Simulation summary

Q: What does revPBE give for CsCl-type YZn?
A: The density of states within about 0.2 eV of the Fermi level is 1.134 states/eV per atom and the mean Fermi velocity is 3.045 10⁵ m/s.

Q: What does PET-OMAD-S (machine-learned potential) give for TaNi2Ga [Fm-3m]?
A: The lowest optical phonon at the zone centre (negative if imaginary) is 135.7 cm⁻¹.

Q: What does PBE+SOC give for gold (Au) (+1.5% biaxial strain in the (110) plane)?
A: The calculated band gap is 0.00 eV.
In the lab, unstrained Au (Fm-3m) shows a band gap of 0 eV (a metal, no gap).

Q: What does DFT-PBEsol give for Cl1 I3 Li4 [Pm3̄m] (remark: doubtful: the cell and its end members may not have kept one structure)?
A: The energy of mixing from LiCl and LiI in the Fm-3m structure is 52.95 meV/atom.

Task: estimate the DFT-PBEsol result for Ruddlesden-Popper strontium orthotitanate (-1% biaxial strain in the (001) plane) (remark: doubtful).
Answer: mean electron mass 0.57 electron masses

Q: What does DFT-PBEsol give for Ir1 Ru1 Ti1 W1 [P4mm]?
A: The energy of formation is -0.18 eV per atom.

Task: estimate the DFT-PBEsol result for WZ aluminum arsenide.
Answer: transverse speed of sound in a polycrystal 3.215 km/s and elastic Debye temperature 375.4 K
As measured, AlAs (sphalerite, F-43m) has a Debye temperature of 417 K.

Task: estimate the PET-OMAD-S (machine-learned potential) result for rhombohedral lanthanum aluminate [R3̄c] (at 1.5 GPa).
Answer: mean lattice thermal conductivity at 300 K 6.362 W/(m K), lattice thermal conductivity across the c axis at 300 K 6.091 W/(m K), lattice thermal conductivity along the c axis at 300 K 6.904 W/(m K) and mean lattice thermal conductivity at 300 K with a single isotope of each element 6.367 W/(m K)
In experiments on LaAlO3 (R-3c) at ambient pressure, the thermal conductivity is 9 W/(m K) (295 K) and the thermal conductivity is 11.5 W/(m K) (295 K, dc heated bar).

Q: What does DFT-r2SCAN give for Mo1 N3 Nb2 [P6̄m2]?
A: The resistivity at 300 K is 54.2 μΩ cm.

Q: What does DFT (LDA) give for B1 Ga1 P2 [P4̄m2] (remark: doubtful: it includes the strain energy of another functional's geometry)?
A: The energy of mixing from BP and GaP in the F-43m structure is 218.7 meV/atom.

Q: What does TPSS give for fcc Ir [Fm-3m]?
A: The volume is 14.3 Å³ per atom.
Experimentally, Ir (Fm-3m) has a volume of 14.15 Å³/atom (diffraction).

Q: What does DFT-PBEsol give for CuAu-ordered InGaP2 [P-4m2]?
A: The calculated smallest direct gap is 0.905 eV.
Measurements on Ga0.5In0.5P (alloy, F-43m) find a band gap of 1.9 eV (298 K, direct, random alloy (disordered Ga/In)).